Computed values

compound; symmetry; system; functional; result; measured
ordered Cd0.25Zn0.75S; R3m; (11-20)-oriented surface, 5.8 Å film; DFT-HSE06; computed smallest direct gap 3.363 eV; Cd0.25Zn0.75S (alloy, P63mc): band gap = 3.2 eV (film, optical absorption)
Sc2PdCu2; P4/mbm; (100) surface, 13.7 Å film; r2SCAN+rVV10; work function 3.19 eV; -
HfTaFe4; F-43m; neutral antisite tantalum on the iron sublattice (TaFe), 24-atom cell; DFT-HSE06; "density of states within about 0.4 eV of the Fermi level 0.430 states/eV per atom; spin polarisation near the Fermi level 36.35 %; net spin moment of the cell 32.87 μB; largest spin moment on one atom 2.924 μB"; -
Sc5Ti3N8; R-3m; neutral missing nitrogen atom (VN) (next to 4 Sc and 2 Ti), 32-atom cell, from the pure elements; DFT-PBEsol; formation energy 3.83 eV; -
BaCrSeO6; C2; neutral neon interstitial (Ne_i), 27-atom cell; mBJ; "net spin moment of the cell 6 μB; largest spin moment on one atom 1.715 μB"; -
Fe2CoNi3; P-3m1; (11-20)-oriented surface, 3.7 Å film; PBEsol+DMFT; computed band gap 0.00 eV; -
W5MoIr5Cu; Pm; neutral Ir-on-W antisite (site 3 of 5), 24-atom cell; DFT-PBEsol; density of states within about 0.4 eV of the Fermi level 0.611 states/eV per atom; -
Ba2Ca2Sn2As3P; Cm; -; DFT-HSE06; computed band gap 1.05 eV; -
InAl4As4Sb; R3m; (11-20) surface, 4.1 Å film; HISS; ionization potential 6.16 eV; -
Pd2Au12AlIn; Cmmm; -; DFT-PBEsol; "density 16.88 g/cm³; mean distance to the nearest neighbour 2.813 Å; lattice constant a 5.690 Å; lattice constant b 16.60 Å; lattice constant c 5.660 Å; mean distance from In to its 12 nearest neighbours 2.856 Å"; -
Ga3AlAs4; P21; Ge substituting for Ga (site 3 of 3), 1 in 12; DFT-HSE06; computed gap between filled and empty levels 0.000 eV; -
YZrAs; P4/nmm; (100)-oriented surface, 6.1 Å film; DFT-r2SCAN; surface energy 1.47 J/m²; -